DFT results

Fe₆Ga₂B [P6̄2m, #189]; PBEsol; Voigt–Reuss–Hill shear modulus: 80.47 GPa; Young's modulus E in the Hill approximation: 207.3 GPa; C11: 266.0 GPa; C12: 123.1 GPa; C13: 121.6 GPa; C33: 210.5 GPa
Rb₂AgPS₄ [P1̄, #2]; HSE06; theoretical largest Eg near the Fermi energy: 3.461 eV; theoretical HOMO-LUMO gap: 3.461 eV [experimental value: band gap 2.6 eV (298 K, diffuse reflectance)]
Ti₄Zr₂Co₅Rh [I4/mmm, #139]; r2SCAN (remark: doubtful: it includes the strain energy of another functional's geometry); E_f: -0.36 eV per atom
RhCo2Pt [I-4m2], (100) surface, 3.7 Å film; HSE06; density of states within about 0.2 eV of the Fermi energy: 0.308 states/eV per atom; spin polarization ratio near the Fermi energy: -15.52 %; maximum local spin moment: 2.436 μ_B
Pb₂Sn₆Se₇S [Cm, #8]; r2SCANh (remark: doubtful: it includes the strain energy of another functional's geometry); energy of mixing ΔE_mix (reference states: PbSn₃S₄ and PbSn₃Se₄, both in space group Pm): 1.229 meV atom⁻¹
scheelite-type barium molybdate(VI) [I4₁/a, #88], cadmium atom occupying a molybdenum lattice site, 1 in 4; HSE06; theoretical largest Eg near the Fermi energy: 2.951 eV; theoretical HOMO-LUMO gap: 2.951 eV; total magnetization of the cell: 4 μ_B; maximum local spin moment: 0.884 μ_B [experimental value: BaMoO4 (I41/a): optical gap 4.43 eV (at an unstated temperature, by optical absorption, on a single crystal)]
Cs₂ZnSnTeSe₃ [Cm, #8]; GAM; volume per atom: 37.9 Å3/atom
Sc5Co2Ag [Fmmm], neutral Sc-on-Co antisite, 32-atom cell; HSE06; density of states within about 0.4 eV of the Fermi energy: 0.789 states/eV per atom
Y₃Ir₂AgIn₃ (101̄0) [P6̄2m, #189], 13.1 Å film; optB88-vdW; work function Φ: 3.10 eV
Mn₂NiAl₃ [P4/mmm, #123]; PBEsol+DMFT; largest persistent d-electron local moment in the paramagnet: 2.506 μ_B; highest instantaneous on-site magnetic moment of the d electrons: 2.929 μ_B
orthorhombic dichromium boride; WC; density of states within about 0.4 eV of the Fermi energy: 0.809 states/eV per atom
Pb₃O₄ (lead tetroxide) [Pbam, #55]; r2SCAN; lattice constant a: 6.908 Å; b-axis lattice constant: 9.963 Å; c lattice constant: 3.455 Å; ρ: 9.574 g/cm3; nearest-neighbor distance averaged over all atoms: 2.234 Å; avg. distance from Pb to its 6 NNs: 2.474 Å [experimental value: Pb3O4 (P42/mbc): density 9.1 g/cm³ (298 K)]
ordered AlP₀.₆As₀.₄ (100) [C2, #5], 8.8 Å film; HSE06; theoretical band-gap energy: 1.06 eV
SrRuSi3 [I4mm], neutral Si-on-Ru antisite, 25-atom cell; v2-sregTM; density of states within about 0.4 eV of the Fermi energy: 0.393 states/eV per atom
BaAu₂VSe₄ (010) [I222, #23], 7.8 Å film; BEEF-vdW; conduction band minimum below the vacuum level: 5.02 eV
wolframite-type scandium orthotantalate (110), 7.3 Å film; HSE06; theoretical band-gap energy: 5.07 eV
Cs₂NaFeCl₆ (cesium sodium iron chloride) [I4/mmm, #139], bromine atom occupying a chlorine lattice site, 1 in 18; PBEsol; substitution energy: 0.38 eV
Sr₂Pd₄GeAs₃ [P4̄m2, #115], neutral vacant palladium site (site 1 of 3), 30-atom cell; AM05; density of states within about 0.4 eV of the Fermi energy: 0.527 states/eV per atom
rutile VO2 [P42/mnm], Cd substituting for V, 1 in 8; OFR2; density of states within about 0.4 eV of the Fermi energy: 0.294 states/eV per atom; spin polarization ratio near the Fermi energy: 89.08 %; total magnetization of the cell: 4.999 μ_B; maximum local spin moment: 1.480 μ_B
AgCuAl₂S₄ [I4̄2m, #121], germanium atom occupying an aluminum lattice site, 1 in 8; LDA (remark: doubtful); total magnetization of the cell: 0.031 μ_B; maximum local spin moment: 0.007 μ_B
MnFe₅PtPd [Amm2, #38], silver atom occupying a palladium lattice site, 1 in 4; r2SCAN+rVV10 (remark: doubtful: it includes the strain energy of another functional's geometry); substitution energy: 1.35 eV
TiIrAl2 [I-4m2]; PET-OMAD-S (machine-learned potential) (remark: doubtful: it relaxed to a cell whose proportions differ from the given one's by over 8%); E_f: -0.64 eV per atom
La2YGaN [P4/mmm], neutral Y interstitial, 30-atom cell; v2-sregTM; density of states within about 0.4 eV of the Fermi energy: 0.539 states/eV per atom
Sc₃Pt₂Al (100) [Immm, #71], 5.3 Å film; HISS+SOC (remark: doubtful: it includes the strain energy of another functional's geometry); surface energy: 1.56 J m⁻²
Y₄Ag₃Zn [P4/mmm, #123]; vdW-DF2; theoretical band-gap energy: 0.00 eV
RhGa₄ (001) [P4̄2₁c, #114], 9.7 Å film; SCAN (remark: doubtful); density of states within about 0.2 eV of the Fermi energy: 0.247 states/eV per atom
MgZrNi2 [Amm2]; PBEsol (remark: without LO-TO splitting); highest Γ-point phonon frequency: 293 cm^-1
AgF (silver monofluoride) [P6₃/mmc, #194], (101̄0)-oriented surface, 10.6 Å film; r2SCAN+SOC; surface energy: 0.45 J m⁻²
RhFeNi₂O₆ [R3, #146]; optB86b-vdW+U (remark: doubtful); maximum local spin moment: 4.111 μ_B
Hf₂TiCu₄Si₄ [Immm, #71]; PET-OMAD-S (machine-learned potential); Voigt–Reuss–Hill shear modulus: 73.53 GPa; Young's modulus E in the Hill approximation: 188.3 GPa; ω_max(Γ) of the simulation cell: 402.9 cm^-1; energy of mixing ΔE_mix (reference states: Hf₃Cu₄Si₄ and Ti₃Cu₄Si₄, both in space group Immm): 11.63 meV atom⁻¹; Poisson's ratio (Hill): 0.281; longitudinal sound speed in the polycrystalline material: 5.397 km s⁻¹
Al₅Si (101̄0) [P6̄2m, #189], 4.2 Å film; HSE12s (remark: doubtful: it includes the strain energy of another functional's geometry); surface energy: 1.02 J m⁻²
Pt₂AuAg₃ (0001) [P3̄m1, #164], 21.2 Å film; vdW-DF-cx; theoretical band-gap energy: 0.00 eV